DFT results

Experimentally, CoPt (P4/mmm) has a volume of 13.34 Å³/atom (diffraction). We ran PET-OMat-S (machine-learned potential) on CoPt in R-3m and found that its volume is 13.6 Å³/atom.
We ran r²SCAN+rVV10 on Mo₃Zn in No. 223 and found that its volume is 14.9 Å³/atom.
We ran HSE06 on W3Ta8Mo in Immm and found that its density of states within about 0.4 eV of the Fermi level is 0.785 states/eV per atom.
We ran GFN1-xTB (tight binding) on luzonite-type In₀.₂₅Ga₀.₇₅N (-1% uniaxial strain along [110]) and found that its volume is 13.7 Å³/atom.
We ran PBEsol on CaO2 in Immm (remark: without LO-TO splitting) and found that its top optical phonon is 908 cm-1.
We ran LDA on ordered Ge₀.₂₅Si₀.₇₅ in No. 12 and found that its computed smallest direct gap is 0.759 eV.
We ran HSE06 on YAuSSe in No. 35 (remark: without LO-TO splitting) and found that its top optical phonon is 296 cm-1.
Experiment gives TiCr2 (P63/mmc) a volume of 14.05 Å³/atom (diffraction). We ran r2SCAN on TiCr₂ in No. 227 and found that its volume is 13.2 Å³/atom.
When Au₅Ag in No. 65 (+1% uniaxial strain along [010]) is calculated with PBEsol, the density of states within about 0.2 eV of the Fermi level is 0.273 states/eV per atom, the energy relative to the unstrained cell is 0.270 meV/atom and the uniaxial stress, positive in tension is 0.692 GPa.
When Pb5Si3 in P-43m is calculated with HSE06, the computed band gap is 0.00 eV.
When CaRhAl in No. 189 is calculated with LDA, the volume is 18.1 Å³/atom.
When Bi2O2Se in I4/mmm (+3.6% shear strain between [100] and [001]) is calculated with PBEsol, the energy relative to the unstrained cell is 1.482 meV/atom and the shear stress is 0.738 GPa.
We ran r²SCAN+rVV10 on Sn₃Se₄TeS in No. 8 and found that its density is 5.689 g/cm³, its mean distance to the nearest neighbour is 2.679 Å, its lattice constant a is 6.665 Å, its lattice constant b is 11.54 Å, its lattice constant c is 6.310 Å and its β of the conventional cell is 90.64 °.
When HgZn2Te3 in Imm2 is calculated with GAM, the volume is 33.9 Å³/atom.
We ran SevenNet-0 (machine-learned potential) on ZrInSn in No. 63 (remark: without LO-TO splitting) and found that its top optical phonon is 151 cm-1.
We ran rSCAN on Na2MnSnCl6 in R3 and found that its largest spin moment on one atom is 4.533 μB.